Calculated properties

According to PBEsol+D3(BJ), HgZn4MgO6 (C2, no. 5) has a ΔHf of -1.4 eV atom⁻¹.

At the DFT (PBEsol) level, Cu2InGaS4 (I-4) (+1.8% shear strain between [001] and [110]) shows an E_strain of 0.877 meV atom⁻¹ and a shearing stress of 0.801 GPa.

According to hybrid DFT (HSE06), LiCaScF6 (P3) (remark: doubtful) has a hole effective mass mh* harmonically averaged over directions of 3.799 m_e.

According to DFT (r2SCAN), Y6CoO12 (R-3) (on the lattice of Sc6CoO12) (remark: without LO-TO splitting) has a highest phonon wavenumber at q = 0 (without LO–TO splitting) of 762 cm^-1.

At the r2SCAN+SOC level, Al2Ta3Ti3C4 (P-3m1, no. 164) shows a volume per atom of 13 Å³ per atom.

According to DFT (r2SCAN), wurtzite indium(III) phosphide (+0.5% uniaxial strain parallel to [1-100]) has a volume per atom of 26 Å³ per atom. Experimentally, unstrained InP (F-43m) has a volume of 25.41 Å³/atom (diffraction).

At the DFT (PBEsol) level, LiCo2GaO4 (I-42m) shows a calculated lowest direct band-gap energy E_dir of 0.481 eV.

According to DFT (PBEsol), SnZn2Ag4GeS8 (P1, no. 1) has a volume per atom of 22 Å³ per atom.

At the HSE06+D3(BJ) level, Sn2HfSe4Te2 (C2/m, no. 12) (remark: doubtful: it relaxed to a cell whose proportions differ from the given one's by over 8%) shows a ΔHf of -0.6 eV atom⁻¹.

At the DFT (PBEsol) level, NaGeSb (R3m, no. 160) shows a single-crystal elastic constant C44 of 11.41 GPa, a Poisson's ratio (Hill) of 0.263, a polycrystalline longitudinal elastic wave velocity vl of 3.464 km/s, a transverse wave speed cT in a polycrystalline solid of 1.965 km/s and a Debye temperature derived from elastic moduli of 215.5 K.

At the hybrid DFT (HSE06) level, Al2InSc4N7 (R3m, no. 160) shows a calculated lowest direct band-gap energy E_dir of 2.860 eV.

At the DFT (r2SCAN) level, PdY3Ba (Pm-3m, no. 221) shows a Poisson's ratio (Hill) of 0.290, a polycrystalline longitudinal elastic wave velocity vl of 3.856 km/s, a transverse wave speed cT in a polycrystalline solid of 2.095 km/s and a Debye temperature derived from elastic moduli of 211.9 K.

At the DFT (r2SCAN) level, AlIn6AsSb6 (Imm2, no. 44) shows a ΔHf of -0.3 eV atom⁻¹.

According to HISS, Au3Ag (I4/mmm) has a calculated bandgap of 0.0 eV.

At the hybrid DFT (HSE06) level, Ca3STe2 (I4/mmm, no. 139) (using the Sr3STe2 cell parameters) shows a calculated bandgap of 2.8 eV.

At the BEEF-vdW level, Ni3InSn2 (R32) shows a volume per atom of 18 Å³ per atom.